DFT results

compound	symmetry	case	method	remark	result	experiment
hcp palladium	P63/mmc	-	vdW-DF3-opt1	-	density of electronic states g(E) within roughly 0.2 eV on either side of the Fermi level 2.393 states/eV per atom	-
CdP2Sb2Si2Zn	C2	-	HSE06	-	energy of mixing ΔE_mix (reference states: CdZnSi2P4 and CdZnSi2Sb4, both in space group I-4) 67.04 meV atom⁻¹; hole effective mass (harmonic mean over directions) 0.207 mₑ	-
Mg4NiRh3	R-3m	-	LDA	-	mean atomic volume 14.0 A^3/atom	-
Al4MoNbRh2	P-4m2	-	r2SCAN+SOC	-	mean atomic volume 15.0 A^3/atom	-
C4HfZr3	Pm-3m	-	r2SCAN	-	electrical resistivity at 300 K 18.5 uOhm cm	-
CuZnGa	P-62m	on the lattice of IrZnGa	LDA	doubtful	density of electronic states g(E) within roughly 0.2 eV on either side of the Fermi level 0.264 states/eV per atom	-
AgAlSe2 (silver aluminum selenide)	P-4m2	-	PET-OMAD-S (machine-learned potential)	-	mean atomic volume 24.1 A^3/atom	AgAlSe2 (I-42d): volume = 23.83 Å³/atom (diffraction)
CH2ClF (chlorofluoromethane)	P21	at p = 4 GPa	PBEsol+D3	-	mean atomic volume 9.9 A^3/atom	CH2ClF (P21) at ambient pressure: volume = 13.39 Å³/atom (30 K, diffraction)
Mg2Pd3Zn	P4/mmm	-	SevenNet-0 (machine-learned potential)	doubtful: it relaxed to a cell whose proportions differ from the given one's by over 8%	lowest zone-center optical phonon frequency (negative if imaginary) 74.63 1/cm	-
GeSnV6	Pm-3	-	PET-OMat-S (machine-learned potential)	-	compression modulus 152 GPa	-
Ba2CrO5STa	I4mm	-	PBEsol	not the ground state	VRH shear modulus G 74.40 GPa; Hill-averaged Young's modulus 186.2 GPa; C11 319.0 GPa; C12 61.68 GPa; C13 59.86 GPa; C33 170.4 GPa	-
CsI2K2ORb	I4mm	-	LDA	-	hole effective mass (harmonic mean over directions) 1.615 mₑ; VRH shear modulus G 6.60 GPa; Hill-averaged Young's modulus 17.82 GPa; C11 39.10 GPa; C12 16.40 GPa	-
CdGe2O4Zn	Pm	-	r2SCAN	doubtful	hole effective mass (harmonic mean over directions) 1.275 mₑ	-
Ir3MgV2	P4/mmm	-	SevenNet-l3i5 (machine-learned potential)	-	VRH shear modulus G 78.23 GPa; Hill-averaged Young's modulus 208.3 GPa; C11 322.5 GPa; C12 130.6 GPa; C13 178.2 GPa; C33 237.9 GPa	-
Al3NP2	P3m1	biaxial ε∥ = -3%, (0001) plane	r2SCAN	-	mean atomic volume 16.1 A^3/atom	-
GeSi4Sn	P3m1	at p = 4 GPa	r2SCAN	-	mean atomic volume 21.7 A^3/atom	-